Simulation summary

orthorhombic TiIrO4 (space group Cmmm), (100) facet, 9.6 Å film by PBEsol => average nearest-neighbor distance 1.922 Å, film thickness (nucleus to nucleus) 8.790 Å, separation of the closest pair of atoms 1.845 Å
rhombohedral VGe2Sb (space group R3m), (11-20) facet, 5.5 Å film by PBEsol => average nearest-neighbor distance 2.515 Å, film thickness (nucleus to nucleus) 4.428 Å, separation of the closest pair of atoms 2.283 Å
rock-salt TiN, (110) facet, 9.0 Å film by LDA => work function Φ 3.38 eV [experimental value: TiN (Fm-3m): work function = 4.5 eV]
hexagonal TaSe2 (space group P63/mmc), 2D form, 2 layers by r2SCAN+D3(BJ)-ATM+SOC => work function Φ 5.50 eV [experimental value: TaSe2 (P63/mmc): work function = 5.5 eV (film, 4 layers, in-situ ultraviolet photoemission)]
rock-salt MgO, (110) facet, 7.5 Å film by LDA (remark: doubtful: it includes the strain energy of another functional's geometry) => specific surface energy 2.50 J/m² [experimental value: MgO (Fm-3m): mean surface energy = 1.04 J/m² (powder, smoke particles, heat of solution)]
Ga5P2As3 (space group Imm2), (100) surface, 7.9 Å film by HSE06@PBE => calculated energy band gap 1.69 eV [experimental value: bulk GaAs0.6P0.4 (alloy, F-43m): band gap = 1.91 eV (300 K)]
monoclinic LaY5Al2O12 (space group Cm) by RPBE (remark: doubtful: it includes the strain energy of another functional's geometry) => formation energy from the elements -3.31 eV atom⁻¹
lithium-intercalated graphite (LiC6), Mg-on-Li substitution, under -3% of biaxial strain in the (0001) plane, 1 in 6 by PBEsol => energy of substitution 2.13 eV
monoclinic ordered InP0.6Sb0.4 (space group Cm), neutral missing P atom (site 3 of 3), 30-atom cell, from the pure elements by revPBE+D3(BJ) (remark: doubtful: it includes the strain energy of another functional's geometry) => E_form 2.37 eV
monoclinic BiSb3Te6 (space group Cm) by PBE+D3(BJ) (remark: doubtful) => DOS within ~0.2 eV of EF 0.056 states/eV per atom
Lu (space group P63/mmc), (0001) surface, 16.4 Å film by PBE => specific surface energy 1.15 J/m²
monoclinic ordered MgSi0.5Ge0.5N2 (space group Pc) by mBJ => average electron effective mass 0.35 mₑ
tetragonal ZnSnSb2 (space group I-42d), Ge-on-Sb substitution, 1 in 16 by optB88-vdW => calculated E_LUMO − E_HOMO 0.000 eV
rhombohedral CuCrS2 (space group R3m) by PBEsol (remark: doubtful) => calculated E_LUMO − E_HOMO 0.120 eV
rhombohedral KO3Br (space group R3m), (11-20) facet, 6.0 Å film by SCAN => VBM depth below vacuum 7.12 eV
trigonal ordered Ge0.75Sn0.25 (space group P3m1) by PBEsol => V/N 25.7 Å³/atom
beta-Ge3N4, (0001) facet, 7.7 Å film by revPBE => VBM depth below vacuum 5.81 eV
tetragonal LiLaTiO4 (space group P4/nmm), (100) facet, 7.5 Å film by PBE => conduction band minimum below the vacuum level 2.20 eV
orthorhombic ordered Ta0.5Nb0.5P (space group Imm2) by AM05 (remark: doubtful: it includes the strain energy of another functional's geometry) => formation energy from the elements -1.07 eV atom⁻¹
monoclinic LiAsSe2 (space group C2/m), (110) facet, 10.8 Å film by r2SCAN => calculated energy band gap 0.68 eV [experimental value: bulk LiAsSe2 (Cc): band gap = 1.06 eV (powder)]
trigonal ordered Cd0.5Mg0.5S0.5Se0.5 (space group P3m1), (11-20) facet, 8.3 Å film by MACE-MPA-0 (machine-learned potential) => specific surface energy 0.35 J/m²
Hf4SeS3Te4 (space group P3m1), sheet, 2 layers by LDA => DOS within ~0.2 eV of EF 0.193 states/eV per atom
2H-SnS2 (space group P-3m1), 2D form, 4 layers by r2SCAN+D3(BJ) => VBM depth below vacuum 6.93 eV [experimental value: SnS2 (P-3m1): ionisation energy = 6.44 eV (single crystal, 300 K, slight surface contamination, possible band bending, XPS)]
hexagonal TiNbInC (space group P-6m2) by PET-OMat-S (machine-learned potential) => lowest zone-center optical phonon frequency (negative if imaginary) 64.57 cm⁻¹